According to LDA, trigonal Mg₃SeTe₂ (No. 156) has a calculated band gap of 1.8 eV. At the PBEsol level, orthorhombic ErHfC₄ (No. 47) (ε_biax = +1% in the (010) plane) shows a magnetic moment per atom of 0.4 Bohr magnetons per atom. Experimentally, GaAs (F-43m) has a band gap of 1.43 eV (bulk). According to HSE06, WZ GaAs has a calculated smallest valence-to-conduction band gap at the same k-point of 1.405 eV. According to PBE, rhombohedral ScAlO₃ (No. 146) (R3 site ordering, fraction of unlike pairs = 50%) has an E − E(R3c ordering) of 29.04 meV per atom. According to B3LYP, rhombohedral Al₅P₄As (No. 160) has a calculated band gap of 2.7 eV. At the LDA level, orthorhombic LiGePO₅ (No. 62) shows a me* of 0.51 m0. At the CHGNet 0.3.0 (machine-learned potential) level, tetragonal CaSrO₄ (No. 97) (+3% uniaxial deformation along [001], cell otherwise fixed) shows a strain-induced change in total energy of 6.456 meV per atom and a uniaxial stress (tension positive) of 4.984 GPa. According to PBE, tetragonal ZnSn₃O₄ (No. 99) has a calculated band gap of 1.2 eV. At the PET-MAD-S 1.6 (machine-learned potential) level, rhombohedral Pb₅C₂Ge₂Sn (No. 160) shows a cell volume per atom of 26 A^3/atom. At the PBEsol level, hexagonal HfN (No. 194) shows a wavenumber of the lowest-lying optical phonon at the Brillouin zone centre (negative if imaginary) of 131.4 1/cm. At the rev-vdW-DF2 level, 2H-MoTe2 (P63/mmc) shows a wavenumber of the lowest-lying optical phonon at the Brillouin zone centre (negative if imaginary) of 24.62 1/cm. When unstrained BiI (C2/m) is measured, the band gap is 0.09 eV (ARPES). At the HSE06@PBE level, beta-BiI (ε_biax = -0.5% in the (100) plane) shows a calculated band gap of 1.2 eV.